Simulation summary

1. MgAu2Ga (P63/mmc): PET-OMAD-S (machine-learned potential) volume 17.8 Å3/atom [observed: volume = 17.91 Å³/atom (297 K, diffraction)]
2. MgCdY6Al4 (P4/mmm), (2+2) SL: PET-OMat-S (machine-learned potential) volume 24.5 Å3/atom